Calculated properties

DFT-PBEsol predicts that MgZn<sub>5</sub>Se<sub>6</sub> [#155] has a calculated band gap E<sub>g</sub> of 0.52 eV.
N12-SX predicts that TaMoSi<sub>2</sub>C<sub>4</sub> [#156] (20% unlike-species pairs, P3m1 ordering) has a calculated band gap E<sub>g</sub> of 0.00 eV.
DFT-HSE06 predicts that lead hafnate (PbHfO<sub>3</sub>) [#140] has a calculated band gap E<sub>g</sub> of 3.26 eV. In the lab, PbHfO3 (perovskite, Pbam) shows a band gap of 3.4 eV (optical measurement).
r2SCAN+D3(BJ) predicts that ZrSe2 [R-3m] has a calculated band gap E<sub>g</sub> of 0.56 eV. Measurements on ZrSe2 (P-3m1) find a band gap of 1.12 eV (single crystal, optical absorption).